P substituting for C (site 3 of 4) in Sn2Si3C4Ge in Cm (1 in 12) was studied in PBEsol, where its density of states within about 0.4 eV of the Fermi level equals 0.156 states/eV per atom.
Within WC, a beta-silicon nitride(0001) slab (5.8 Å thick film) is found to have a surface energy of 2.9 J/m2. As measured, Si3N4 (phase not stated) has a mean surface energy of 1.8 J/m² (clean powder).
Within PBEsol, a Hᵢ⁰ center in tetragonal hafnium nitride in I4/mmm, No. 139 (32-atom simulation cell, -1% equibiaxial strain parallel to (001)) is found to have a largest shift of a host atom of 0.124 Å.
Within vdW-DF-cx, an As_In center (site 2 of 2) in orthorhombic AuSn₂In₂ in C222, No. 21 (with 8.33% arsenic) is found to have a density of states within about 0.4 eV of the Fermi level of 0.425 states/eV per atom.
Within PBE, trigonal SiGe₁₁ in P3m1, No. 156 is found to have a lattice constant a of 4.046 Å and a lattice constant c of 19.98 Å.
Within MEAM (force field), Ti5Co in R-3m (remark: doubtful: it relaxed to a cell whose proportions differ from the given one's by over 8%) is found to have a transverse speed of sound in a polycrystal of 3.394 km/s and an elastic Debye temperature of 446.2 K.
A neutral Pd vacancy in Ag3Pd in Pm-3m (32-atom cell) was studied in PBE, where its density of states within about 0.4 eV of the Fermi level equals 0.286 states/eV per atom.
Within PBE, the (100) surface of β-GaAlO3 in C2/m (6.0 Å film) is found to have a calculated smallest direct gap of 3.092 eV. Measurements on GaAlO3 (alloy, R-3c) find a band gap of 6.45 eV (film, XPS energy-loss onset).